Calculations on Pb3HgSTe3 (R3m) with PBEsol (remark: doubtful) yield a relative permittivity εr (electronic contribution, averaged over directions) of 10.35 and an isotropically averaged refractive index n(λ → ∞) of 3.218.
With r2SCAN, we obtain for NaICl2 (P63/mmc) a relative permittivity εr (electronic contribution, averaged over directions) of 3.102 and an isotropically averaged refractive index n(λ → ∞) of 1.761.
Calculations on Zn4SnTe5 (Imm2) with PBEsol (remark: doubtful) yield a relative permittivity εr (electronic contribution, averaged over directions) of 10.69 and an isotropically averaged refractive index n(λ → ∞) of 3.270.
Calculations on Cs2SI3ClBr2 (Fmm2) with r2SCAN (remark: doubtful) yield a relative permittivity εr (electronic contribution, averaged over directions) of 4.869 and an isotropically averaged refractive index n(λ → ∞) of 2.207.
With HLE16, we obtain for TaBa2NaO5 (Immm) a relative permittivity εr (electronic contribution, averaged over directions) of 3.586 and an isotropically averaged refractive index n(λ → ∞) of 1.894.
Calculations on InTlNa2F6 (R3) (+3% shear strain between [0001] and [11-20]) with r²SCAN+D4 yield a relative permittivity εr (electronic contribution, averaged over directions) of 2.358 and an isotropically averaged refractive index n(λ → ∞) of 1.536.
With PBEsol, we obtain for B3 beryllium selenide (at 10 GPa) a relative permittivity εr (electronic contribution, averaged over directions) of 6.285, an isotropically averaged refractive index n(λ → ∞) of 2.507 and a birefringence (ne − no) of 0.000. When BeSe (F-43m) at ambient pressure is measured, the electronic permittivity is 6.1.
Calculations on Sr4Mg2SbAs3 (Cm) with r2SCAN yield a relative permittivity εr (electronic contribution, averaged over directions) of 7.716 and an isotropically averaged refractive index n(λ → ∞) of 2.778.
Calculations on SbScF6 (R-3) with EV93 yield a relative permittivity εr (electronic contribution, averaged over directions) of 2.646, an isotropically averaged refractive index n(λ → ∞) of 1.627 and a birefringence (ne − no) of 0.022.
With PBEsol, we obtain for Be4Si3CN8 (C2) a relative permittivity εr (electronic contribution, averaged over directions) of 4.602 and an isotropically averaged refractive index n(λ → ∞) of 2.145.
Calculations on SiO2 (C2/m) with PBEsol yield a relative permittivity εr (electronic contribution, averaged over directions) of 3.367 and an isotropically averaged refractive index n(λ → ∞) of 1.835. In the lab, SiO2 (amorphous) shows an electronic permittivity of 2.25. In the lab, SiO2 (quartz) shows a refractive index of 1.544 (at 589 nm, uniaxial crystal).
With r2SCAN, we obtain for chalcopyrite copper gallium ditelluride (remark: doubtful) a relative permittivity εr (electronic contribution, averaged over directions) of 11.70 and an isotropically averaged refractive index n(λ → ∞) of 3.420. As measured, it has an electronic permittivity of 8 (298 K, from refractive index squared) and a refractive index of 2.83 (at 2480 nm).
With PBEsol, we obtain for NaCa2PO (P4/mmm) (remark: doubtful) a relative permittivity εr (electronic contribution, averaged over directions) of 7.496 and an isotropically averaged refractive index n(λ → ∞) of 2.738.
With r2SCAN, we obtain for Ti3Pt3Ge2Sn (I-4m2) (remark: doubtful) a relative permittivity εr (electronic contribution, averaged over directions) of 17.92 and an isotropically averaged refractive index n(λ → ∞) of 4.233.
With PBEsol, we obtain for ordered In0.5Al0.5P (P-4m2) (+3% biaxial strain in the (100) plane) (remark: doubtful) a relative permittivity εr (electronic contribution, averaged over directions) of 9.916 and an isotropically averaged refractive index n(λ → ∞) of 3.149. Experimentally, In0.5Al0.5P (alloy, F-43m) has a refractive index of 2.9251 (film, at 1735.21 nm, spectroscopic ellipsometry at 1.735 µm).
With PBEsol, we obtain for Mg3SSeTe (Cm) a relative permittivity εr (electronic contribution, averaged over directions) of 4.967 and an isotropically averaged refractive index n(λ → ∞) of 2.229.
Calculations on CdCsCl2Br (P4/mmm) with GAM yield a relative permittivity εr (electronic contribution, averaged over directions) of 3.372, an isotropically averaged refractive index n(λ → ∞) of 1.836 and a birefringence (ne − no) of 0.067.
With PBEsol, we obtain for CuLaMgP2 (P3m1) (remark: doubtful) a relative permittivity εr (electronic contribution, averaged over directions) of 14.42 and an isotropically averaged refractive index n(λ → ∞) of 3.798.
With PBEsol, we obtain for K4ZnSb2 (R-3m) (+1% biaxial strain in the (10-10) plane) (remark: doubtful) a relative permittivity εr (electronic contribution, averaged over directions) of 5.309 and an isotropically averaged refractive index n(λ → ∞) of 2.304.
With PBEsol, we obtain for Ba2SeTe (R-3m) (on the lattice of Pb2SeTe) (remark: doubtful) a relative permittivity εr (electronic contribution, averaged over directions) of 7.596 and an isotropically averaged refractive index n(λ → ∞) of 2.756.
With r²SCAN+D4, we obtain for Ca2As3PN8 (P1) a relative permittivity εr (electronic contribution, averaged over directions) of 4.567 and an isotropically averaged refractive index n(λ → ∞) of 2.137.
Calculations on ScCoH6 (R-3m) with PBEsol (remark: doubtful) yield a relative permittivity εr (electronic contribution, averaged over directions) of 13.44 and an isotropically averaged refractive index n(λ → ∞) of 3.667.
Calculations on InAuHf (F-43m) with PBEsol (remark: doubtful) yield a relative permittivity εr (electronic contribution, averaged over directions) of 21.33, an orientation-averaged phonon thermal conductivity at 300 K of 12.96 W/m-K, a κl,avg (300 K, no isotope scattering) of 13.01 W/m-K and an isotropically averaged refractive index n(λ → ∞) of 4.618.
Calculations on SrSn2Te3 (C2/m) with PBEsol (remark: doubtful: the cells may differ in a second way, such as a distortion that only some of them made, so their differences needn't come from the stated change) yield a relative permittivity εr (electronic contribution, averaged over directions) of 22.96.
With r2SCAN, we obtain for MgRb2GeO4 (I-4) a relative permittivity εr (electronic contribution, averaged over directions) of 2.750, an isotropically averaged refractive index n(λ → ∞) of 1.658 and a birefringence (ne − no) of -0.013.
Calculations on LiScSn2O6 (R3) with r2SCAN yield a relative permittivity εr (electronic contribution, averaged over directions) of 4.042, an isotropically averaged refractive index n(λ → ∞) of 2.010 and a birefringence (ne − no) of -0.037.
Calculations on TiKF5 (Immm) (on the lattice of KZrF5) with SG4 yield a relative permittivity εr (electronic contribution, averaged over directions) of 1.993 and an isotropically averaged refractive index n(λ → ∞) of 1.412.
Calculations on TaLaSr2O6 (C2/m) with r²SCAN+D3(BJ) yield a relative permittivity εr (electronic contribution, averaged over directions) of 4.106 and an isotropically averaged refractive index n(λ → ∞) of 2.026.
Calculations on Zn4MgS3Te2 (Imm2) (-2% uniaxial strain along [100]) with PBEsol (remark: doubtful) yield a relative permittivity εr (electronic contribution, averaged over directions) of 6.857 and an isotropically averaged refractive index n(λ → ∞) of 2.619.
Calculations on SnNa2GeCl6 (R3) with EV93 (remark: doubtful) yield a relative permittivity εr (electronic contribution, averaged over directions) of 3.305 and an isotropically averaged refractive index n(λ → ∞) of 1.818.
With LDA, we obtain for ordered Al0.5In1.5O3 (R3) a relative permittivity εr (electronic contribution, averaged over directions) of 4.548, an isotropically averaged refractive index n(λ → ∞) of 2.133 and a birefringence (ne − no) of -0.056.
With r²SCAN+D3(BJ), we obtain for zinc metatitanate (Cmc21) a relative permittivity εr (electronic contribution, averaged over directions) of 5.485 and an isotropically averaged refractive index n(λ → ∞) of 2.342.